Calculated properties

[DFT-PBE] θ-TaN [P-6m2], (11-20) surface, 10.3 Å film: surface energy = 3.08 J/m²
[DFT-PBEsol] N3 Nb1 Ti2 [I4/mmm, #139], (001) facet, slab thickness = 6.5 Å (remark: doubtful: it includes the strain energy of another functional's geometry): surface energy = 1.71 J/m²
[DFT-PBEsol] MnFeGe4 [I422], (100) surface, 8.8 Å film: mean nearest-neighbour distance = 2.396 Å, distance between the top and bottom atomic planes of the slab = 7.654 Å, minimum interatomic distance = 2.348 Å
[HSE06@PBE] H2CdO2 [P-3m1], sheet, 3 layers: ionization potential = 5.61 eV
[PBEsol+D3] InS [Pnnm], (010) surface, 5.3 Å film (remark: doubtful: it includes the strain energy of another functional's geometry): surface energy = 0.89 J/m²
[DFT-r2SCAN] CsTlPb2Br6 [Pmn21] (remark: doubtful: it includes the strain energy of another functional's geometry): ΔE_mix vs. Pnma CsPbBr3 and Pnma TlPbBr3 = 5.149 meV atom⁻¹
[DFT-r2SCAN] Fe [Fm-3m, #225] (remark: doubtful): volume = 9.9 Å³ per atom [experimental value: volume = 11.58 Å³/atom (diffraction)]
[DFT-PBE] Cs1 F4 H2 K1 [I422, #97] (remark: doubtful: it includes the strain energy of another functional's geometry): ΔE_mix vs. I4/mcm CsHF2 and I4/mcm KHF2 = 18.90 meV atom⁻¹
[DFT-r2SCAN] TlBiTe2 [R-3m], (10-10) surface, 7.9 Å film: surface energy = 0.32 J/m²
[DFT-PBE] Pt1 Si1 Zr1 [Pnma, #62], (010) facet, slab thickness = 3.9 Å: vacuum work function = 4.30 eV
[DFT-PBE] Hf1 Se3 Te1 Ti1, two-dimensional (2D) nanosheet (remark: doubtful): density of states within about 0.4 eV of the Fermi energy = 0.286 states/eV per atom
[DFT-PBEsol] Ta1 W1 [Cmmm, #65], (100) facet, slab thickness = 9.6 Å: surface energy = 3.81 J/m²
[SevenNet-0 (machine-learned potential)] vacancy-ordered double perovskite Rb2HfCl6 [Fm-3m]: volume = 31.3 Å³ per atom
[DFT-PBEsol] Ni1 Sn1 [Pnma, #62], (110) facet, slab thickness = 9.6 Å: density of states within about 0.2 eV of the Fermi energy = 0.512 states/eV per atom
[optB88-vdW] Pb1 S1 Se1 Sn1 [R3m, #160], (11-20) facet, slab thickness = 8.5 Å: ionization potential = 4.77 eV
[DFT-r2SCAN] Al3 Cu2 Ir1 [Cmmm, #65], (100) facet, slab thickness = 4.2 Å: vacuum work function = 4.69 eV